DFT results

Compound  Symmetry  System  Functional  Remark  Result  expt.
δ′-Ti2N  -  -  PBEsol  -  lattice constant a 4.106 Å; lattice constant c 8.775 Å; density 4.926 g/cm³; mean distance to the nearest neighbour 2.030 Å; shortest distance between two atoms 2.030 Å  a = 4.226, c = 8.452 Å (tetragonal ordered, annealed at 800 K); Ti2N (P42/mnm): density 4.91 g/cm³ (X-ray density)
HgI2-type ZnCl2  -  freestanding sheet, 5 monolayers  r2SCAN+D3(BJ)  -  electron affinity 3.52 eV  -
orthorhombic CrB (001) surface  -  10.1 Å thick film  LDA  doubtful  density of states within about 0.2 eV of the Fermi level 0.894 states/eV per atom  -
cubic SrPtSi (001) surface  #198  6.5 Å thick film  PBE  -  surface energy 1.09 J/m2  -
hexagonal WS2  #194  freestanding sheet, 3 monolayers  PBEsol  -  calculated band gap 1.09 eV  WS2 (P63/mmc): optical gap 2.09 eV (nanostructure, 1 layer, 5 K, photoluminescence)
triclinic Ge2SnSiO8  #1  -  PBE+D3(BJ)  doubtful  hole mass (harmonic mean over directions) 6.223 m_e  -
tetragonal NbCo2Al  #123  -  PBE  -  elastic constant C13 144.5 GPa; elastic constant C33 293.1 GPa; elastic constant C44 115.1 GPa; Poisson's ratio (Hill average) 0.295; longitudinal speed of sound in a polycrystal 6.413 km/s; transverse speed of sound in a polycrystal 3.455 km/s  -
TlGaSeTe  P63mc  sheet, 1 layer  r2SCAN+rVV10  -  density of states within about 0.2 eV of the Fermi level 0.056 states/eV per atom  -
tetragonal RuNiCu  #107  -  PBE  -  energy of formation 0.17 eV/atom  -
cubic InGa3As4  #215  -  GFN1-xTB (tight binding)  -  volume 24.3 Å³/atom  -
orthorhombic Y2AlSi2  #71  -  PET-MAD-S 1.6 (machine-learned potential)  -  volume 20.3 Å³/atom  volume 20.17 Å³/atom (diffraction)
HfWO4  Cmmm  (010) surface, 3.5 Å film  r2SCAN  -  density of states within about 0.2 eV of the Fermi level 0.441 states/eV per atom  -
B2 AuMg (110) surface  #221  18.4 Å thick film  LDA (VWN)  doubtful: it includes the strain energy of another functional's geometry  surface energy 1.05 J/m2  -
rhombohedral B2AsSb (11-20) surface  #160  5.3 Å thick film  PBE+D4  -  work function 5.08 eV  -
sulphohalite (Na6S2O8FCl)  -  neutral Cl antisite on the S site, 36-atom simulation cell  PBEsol  -  net spin moment of the cell 1 μB; largest spin moment on one atom 0.164 μB  -
rock-salt InP  #225  -  PBE  -  energy of formation 0.00 eV/atom  InP (F-43m): formation enthalpy -0.39 eV/atom (298 K, thermochemical tables)
orthorhombic Ti2NbCN2  #71  -  PBEsol  -  lattice constant a 3.030 Å; lattice constant b 4.297 Å; lattice constant c 9.130 Å  -
hexagonal LaPd2In  #194  Sn replacing In, 1 in every 8 substituted  r2SCAN+rVV10  doubtful: it includes the strain energy of another functional's geometry  substitution energy -0.18 eV  -
PtNiZn2  Pmmm  (110) surface, 4.3 Å film  PBEsol  -  mean distance to the nearest neighbour 2.482 Å; distance between the film's outermost nuclei 2.520 Å; shortest distance between two atoms 2.438 Å  -
zinc-blende AlN (110) surface  -  18.6 Å thick film  HSE06  -  ionization energy 6.37 eV  AlN (P63mc): ionisation energy 9.5 eV (air-exposed epitaxial film, unchanged after sputter and anneal, synchrotron ARUPS)
YScInN3  P2/m  -  LDA  -  volume 12.4 Å³/atom  -
L12 ScPd3  Pm-3m  (111) surface, 4.6 Å film  PBEsol  -  density of states within about 0.2 eV of the Fermi level 0.612 states/eV per atom  -
hexagonal TaWS4  #187  Sb replacing S (next to 3 W), 1 in every 16 substituted  optB88-vdW  doubtful  density of states within about 0.4 eV of the Fermi level 0.478 states/eV per atom  -
monoclinic GaAlSe3 (010) surface  #8  7.6 Å thick film  HSE06@PBE  -  ionization energy 5.91 eV  -
Pt  -  -  PBEsol  -  density of states within about 0.4 eV of the Fermi level 1.504 states/eV per atom  -
rhombohedral TiTaSi2 (11-20) surface  #166  3.6 Å thick film  PBE  -  mean distance to the nearest neighbour 2.449 Å; distance between the film's outermost nuclei 2.380 Å; shortest distance between two atoms 2.446 Å  -
tetragonal PtCuAl4 (100) surface  #97  6.1 Å thick film  PBE  -  work function 4.35 eV  -
monoclinic KYAl8 (010) surface  #12  8.6 Å thick film  PET-OMat-S (machine-learned potential)  -  surface energy 0.72 J/m2  -
tetragonal RuCuAl4  #123  -  PET-OMAD-S (machine-learned potential)  -  elastic constant C44 41.83 GPa; Poisson's ratio (Hill average) 0.335; longitudinal speed of sound in a polycrystal 5.777 km/s; transverse speed of sound in a polycrystal 2.879 km/s; elastic Debye temperature 380.5 K  -
InGaAlN3  P3m1  neutral N vacancy (next to 3 Ga and 1 In), 24-atom cell  PBEsol  doubtful  net spin moment of the cell 0.124 μB; largest spin moment on one atom 0.013 μB  -
triclinic Mo4Te3S5  #1  neutral S vacancy (site 5 of 5), 24-atom simulation cell  PBE+D3(BJ)  -  calculated gap between filled and empty levels 0.092 eV  -
hexagonal NbReSi  #189  -  revPBE  -  density of states within about 0.4 eV of the Fermi level 0.578 states/eV per atom  -